DFT results

1. WTaS2Se2 (space group P3m1): r2SCAN+D3(BJ) electronic DOS in a window of about ±0.4 eV centered on the Fermi energy 0.332 states/eV per atom
2. zinc-blende GaAs (space group F-43m), (110) surface, 22.0 Å thick film: bond-order (force field) surface energy γ 1.09 J m⁻²; vs lab value: surface energy = 0.76 J/m² ((110) face, fracture surface energy)
3. PtIrTi2Si4 (space group Pm): PBE a-axis lattice constant 4.677 Å, b-axis lattice constant 3.850 Å, cell length c 6.505 Å, angle between the a and c axes of the conventional cell 91.16 deg
4. B4N2AsP (space group P1): r2SCAN+D3(BJ) volume per atom 10.1 Å³ per atom
5. PdAg2H4 (space group I4/mmm): SevenNet-0 (machine-learned potential) (remark: doubtful: it relaxed to a cell whose proportions differ from the given one's by over 8%) C44 12.61 GPa, maximum phonon frequency at Γ (simulation cell) 1660 1/cm, Voigt-Reuss-Hill Poisson ratio ν_VRH 0.401, speed of sound (longitudinal, polycrystalline) 3.715 km s⁻¹, polycrystalline transverse sound velocity 1.514 km s⁻¹, θ_D from the mean sound velocity 230.2 K
6. ordered K0.5Rb0.5Au (space group Fm-3m), (110) surface, 14.5 Å thick film: PET-MAD-S 1.6 (machine-learned potential) surface energy γ 0.24 J m⁻²
7. YSc2In2N5 (space group R3m): r²SCAN calculated largest gap near E_F 1.134 eV, calculated occupied-unoccupied gap 1.134 eV
8. Al2PCl2Br (space group P2/m): HSE06@PBE calculated largest gap near E_F 2.738 eV, calculated occupied-unoccupied gap 2.738 eV
9. MgCaH4 (space group P2_1/m): PBE volume per atom 10.7 Å³ per atom
10. monoclinic GaAlO3 (space group C2/m), (100) surface, 11.8 Å thick film: PBE (remark: doubtful: it includes the strain energy of another functional's geometry) surface energy γ 0.42 J m⁻²
11. CuPt-ordered In0.5Ga0.5Sb (space group R3m), (11-20) surface, 6.7 Å thick film: LDA (remark: doubtful: the gap is so narrow that the bands may be crossed or inverted) calculated band-gap energy 0.04 eV; vs lab value: bulk In0.5Ga0.5Sb (alloy, F-43m): band gap = 0.34 eV
12. GaIn2Se2S (space group Cm), 2D form, 1-layer: PET-OMAD-S+D3(BJ) (machine-learned potential) energy of cleavage 0.46 J m⁻²
13. SnPbO2 (space group P4/nmm), at a (001) biaxial strain of +1.6%: r2SCAN+rVV10 calculated largest gap near E_F 1.128 eV, calculated occupied-unoccupied gap 1.128 eV
14. La3ScGe3 (space group P-6m2), (11-20) surface, 9.4 Å film: r²SCAN (remark: doubtful: the gap is so narrow that the bands may be crossed or inverted) calculated minimum direct band gap 0.085 eV
15. Ag4SeTe (space group Pc), (010) surface, 8.7 Å film: SCAN (remark: doubtful: it includes the strain energy of another functional's geometry) surface energy γ 0.41 J m⁻²
16. quartz-type GeO2: rigid-ion Morse (force field) volume per atom 16.6 Å³ per atom; vs lab value: volume = 13.54 Å³/atom (298 K, diffraction)
17. Sn2ZnO5 (space group Cmcm), (001) surface, 5.2 Å thick film: LAK electron affinity χ 6.01 eV
18. Hf3TiS8 (space group P2/m): PBE+D3(BJ) (remark: doubtful) conduction-band effective mass 0.67 m_e
19. Ge5Si (space group P2_1), Bi(Si), 1/4 substitution: PBE (remark: doubtful: it includes the strain energy of another functional's geometry) energy of substitution 0.92 eV
20. wurtzite CdTe, (10-10) surface, 11.9 Å thick film: PBEsol average nearest-neighbour interatomic distance 2.768 Å, film thickness measured between the outermost atomic centers 9.828 Å, min. internuclear distance 2.703 Å
21. Pd2Ni3 (space group C2/m): EAM (force field) isotropic shear modulus μ (Hill approximation) 44.69 GPa, Young's modulus (Voigt–Reuss–Hill average) 122.0 GPa, Voigt-Reuss-Hill Poisson ratio ν_VRH 0.364, speed of sound (longitudinal, polycrystalline) 4.543 km s⁻¹, polycrystalline transverse sound velocity 2.098 km s⁻¹, θ_D from the mean sound velocity 301.4 K
22. ordered Si0.5Sn0.5 (space group P-6m2), (0001) surface, slab thickness 7.0 Å, H-passivated: HSE06@PBE E_vac − E_VBM 4.77 eV
23. In2Ni3Sb2 (space group Cm), (010) surface, 4.1 Å thick film: PBE surface energy γ 0.87 J m⁻²
24. AgCo (space group P4/nmm), (110) surface, 5.8 Å thick film: PBE electronic DOS in a window of about ±0.2 eV centered on the Fermi energy 0.660 states/eV per atom, spin polarization near E_F -52.26 %, max. atomic spin moment m_s 1.865 μB
25. Y2GdN3 (space group P-3m1), (11-20) surface, 6.9 Å thick film: SevenNet-l3i5+D3(BJ) (machine-learned potential) surface energy γ 2.15 J m⁻²
26. BiSbTe3 (space group R3m), 2D form, number of layers: 3: r2SCAN+rVV10 (remark: doubtful) electron affinity χ 4.49 eV
27. quaternary Heusler CoFeMnSi, neutral V(Mn), simulation box of 32 atoms: LDA spin polarization near E_F 13.84 %, total spin magnetic moment of the cell 28.92 μB, max. atomic spin moment m_s 2.497 μB
28. HfTiC (space group R3m), P substituting for C, under +0.5% of biaxial strain in the (0001) plane, 8.33% P: PBEsol electronic DOS in a window of about ±0.4 eV centered on the Fermi energy 0.610 states/eV per atom
29. CaSO4 (space group Pmn2_1), neutral V(S), simulation box of 24 atoms: HSEsol (remark: doubtful) calculated largest gap near E_F 3.174 eV
30. NbTa2C3 (space group Immm), (001) surface, 14.1 Å thick film: PBEsol electronic DOS in a window of about ±0.2 eV centered on the Fermi energy 0.413 states/eV per atom
31. CuAg3SO (space group R3m): r²SCAN formation energy -0.20 eV per atom
32. Ga4In2AsSb5 (space group Pm), Si(In) (next to 4 Sb), 1/4 substitution: PBE (remark: doubtful) electronic DOS in a window of about ±0.4 eV centered on the Fermi energy 0.137 states/eV per atom